* TiO2(B), ε_biax = -0.8% in the (001) plane: PBE lattice parameter along the a axis 12.18 Å, b 3.729 Å, lattice constant c 6.667 Å, ρ 3.661 g/cm³, avg. NN distance r_NN 1.856 Å, d_min(O–first shell) 1.774 Å [observed: TiO2 (C2/m): a = 12.197, b = 3.754, c = 6.535 Å (on the paper's own axes); unstrained TiO2 (TiO2(B), monoclinic, C2/m): density 3.73 g/cm³]
* akimotoite (MgSiO3) [R-3, rhombohedral]: LDA lattice parameter along the a axis 4.713 Å, lattice constant c 13.43 Å, ρ 3.871 g/cm³, avg. NN distance r_NN 1.804 Å [observed: a = 4.722, c = 13.56 Å (ilmenite, hexagonal setting, powder X-ray diffraction), density 3.807 g/cm³ (ilmenite, 298 K)]
* rhombohedral MgZnSn2O6 [R3, rhombohedral]: PBE lattice parameter along the a axis 5.338 Å, lattice constant c 14.29 Å, ρ 5.979 g/cm³, avg. NN distance r_NN 2.056 Å
* Hf2Se3Te, two-dimensional crystal: PBEsol lattice parameter along the a axis 3.744 Å, b 6.496 Å, avg. NN distance r_NN 2.682 Å, out-of-plane distance between the outermost atoms 3.410 Å, d_min(Se–first shell) 2.635 Å, distance from Se to its farthest first-shell neighbor 2.662 Å
* CdZnO2 [Cm], +1.5% biaxial strain in the (001) plane: PBE lattice parameter along the a axis 12.83 Å, b 3.496 Å, lattice constant c 8.156 Å, ρ 5.902 g/cm³, avg. NN distance r_NN 2.079 Å, d_min(O–first shell) 2.008 Å
* orthorhombic MgZnHgTe3 [Imm2, orthorhombic], ε_biax = +2% in the (001) plane: r2SCAN lattice parameter along the a axis 4.595 Å, b 4.611 Å, lattice constant c 18.67 Å, ρ 5.651 g/cm³, avg. NN distance r_NN 2.751 Å, d_min(Hg–first shell) 2.839 Å
* tetragonal SnGe4Te5 [I4/mmm, tetragonal], external pressure of 2 GPa: PBE lattice parameter along the a axis 4.263 Å, lattice constant c 30.09 Å, ρ 6.362 g/cm³, avg. NN distance r_NN 2.953 Å, d_min(Te–first shell) 2.925 Å, distance from Te to its farthest first-shell neighbor 3.112 Å
* Ti6V13Ga7 [R-3m]: PBE lattice parameter along the a axis 13.07 Å, lattice constant c 7.833 Å